Crystal, Space group, Case, Functional, Remark, Result, lab value
rhombohedral Ba3Te2O9, R-3m, -, r2SCAN meta-GGA, -, formation energy -2.17 eV atom⁻¹, -
Rb2CuBr7, I4/mmm, -, M06-SX, -, calculated minimum direct energy gap 1.667 eV, -
cubic pyrochlore Ta2Ca2O7, -, +1% uniaxial strain parallel to [110], DFT-LDA, -, calculated minimum direct energy gap 2.416 eV, -
trigonal Al6GaBN8, P3m1, at the lattice parameters of InAl6BN8, HSE06 hybrid DFT, -, calculated minimum direct energy gap 4.564 eV; m_h* (harmonic average over directions) 0.714 m0, -
CsInTe2, Ama2, -, HSE06 hybrid DFT, -, ρ 3.982 g/cm³; mean nearest-neighbor separation 3.080 Å; a-axis lattice constant 7.209 Å; b lattice parameter 14.42 Å; average distance from the In site to its 4 nearest neighbors 2.804 Å, -
cubic Na9NTe3, Pm-3m, -, r2SCAN meta-GGA, -, formation energy -0.71 eV atom⁻¹, -
monoclinic Al12WNb2, Cm, -, r2SCAN meta-GGA, -, V/N 16.5 Å3/atom, -
rhombohedral Cu3SrBa2As3, R32, "R32 configuration, 67% heteroatomic pairs", r2SCAN meta-GGA, -, average DOS within approximately ±0.4 eV of the Fermi level 0.226 states/eV per atom, -
γ-CuTi, P4/nmm, shear strain of +1.5% between the [001] and [100] directions, MACE-MPA-0 (machine-learned potential), -, E_strain 0.858 meV/atom; shear stress component 1.272 GPa, -
tetragonal Rh2SrSiGe, P4/nmm, -, WC, doubtful: it includes the strain energy of another functional's geometry, formation energy -0.82 eV atom⁻¹, -
SrAg6As2, P4/mmm, at 3 GPa, HSE06 hybrid DFT, -, calculated bandgap energy 0.00 eV, -
trigonal Sc4Sb2AsP, P-3m1, -, r2SCAN meta-GGA, -, V/N 22.5 Å3/atom, -
trigonal BiMgRbCl6, P312, 3 GPa, HSE06+BSE, -, median optical transition energy 7.752 eV, -
Hf3V2C3N2, I4/mmm, -, SevenNet-0 (machine-learned potential), -, G_VRH 98.91 GPa; Hill Young's modulus E_H 261.7 GPa; elastic modulus C11 445.3 GPa; elastic modulus C12 257.8 GPa; elastic modulus C13 166.7 GPa; elastic modulus C33 268.9 GPa, -
trigonal Ti2N2S, P-3m1, -, r2SCAN meta-GGA, -, V/N 12.1 Å3/atom, -
MnCo2Cu4Pt, Fmm2, on the lattice of MnCo2Ni4Pt, GGA-PBEsol, -, magnetic moment per atom 0.89 μ_B/atom, -
monoclinic Al2PdF8, C2/m, -, r²SCAN+rVV10, doubtful, electron effective mass 8.18 m0, -
orthorhombic Sn4S3Te, Amm2, -, AM05, -, calculated bandgap energy 0.00 eV, -
orthorhombic Ca2Sr2SiGe, Imma, under biaxial strain of +1.5% in the (001) plane, GGA-PBEsol, -, m_h* (harmonic average over directions) 0.324 m0; E_strain 1.886 meV/atom; half-trace of the in-plane stress tensor (compression negative) 0.683 GPa, -
rhombohedral Mo5Ta2, R-3m, -, PET-OMat-S (machine-learned potential), -, compression modulus 237 GPa, -
In4SSeTe4, Cm, -, rVV10, -, average DOS within approximately ±0.2 eV of the Fermi level 0.214 states/eV per atom, -
PdIn, Pm-3m, +1.2% biaxial strain in the (110) plane, HSE06 hybrid DFT, -, average DOS within approximately ±0.2 eV of the Fermi level 0.253 states/eV per atom; avg. Fermi velocity v_F 14.20 10⁵ m/s, -
TbPtC2, Amm2, +2% uniaxial strain along [100], r2SCAN meta-GGA, "doubtful: the cells may be in different spin or electronic states, so their differences needn't come from the stated change", average DOS within approximately ±0.2 eV of the Fermi level 0.814 states/eV per atom; avg. Fermi velocity v_F 1.399 10⁵ m/s; spin polarization around the Fermi energy -75.00 %; largest local magnetic moment (spin contribution) 5.714 μB, -
monoclinic Bi4Sc2Ba3, C2/m, -, r²SCANh, -, calculated minimum direct energy gap 1.159 eV, -
monoclinic GaNbTiC, Pm, -, PET-MAD-S 1.6 (machine-learned potential), -, formation energy -0.77 eV atom⁻¹, -
AlScCl6, -, "freestanding sheet, ε_biax = +0.75% in plane", GGA-PBEsol, -, E_vac − E_CBM 4.22 eV, -
orthorhombic AgSbTe, Pnma, -, GGA-PBEsol, -, θ_D from elastic constants 137.8 K, -
orthorhombic InPd2, Pnma, -, r2SCAN meta-GGA, -, formation energy -0.56 eV atom⁻¹, "formation enthalpy -181.2 kJ/mol (powder, 320 K, liquid-tin solution calorimetry)"
tetragonal NiCaN, P4/mmm, +1.6% uniaxial strain parallel to [001], r2SCAN meta-GGA, -, mean strain normal to the load axis -0.264 %, -
orthorhombic PdK2F3I, Amm2, -, SevenNet-l3i5 (machine-learned potential), -, compression modulus 19 GPa, -
InGa2, I4/mmm, +1% biaxial strain in the (001) plane, HSE06 hybrid DFT, "doubtful: the k-mesh, or the interpolation on it, may be too coarse", V/N 21.7 Å3/atom, -
tetragonal Zn4MgSTe4, I-4m2, "under uniaxial strain of +4.5% in the [110] direction, other dimensions fixed", HSE06 hybrid DFT, -, calculated bandgap energy 2.01 eV, -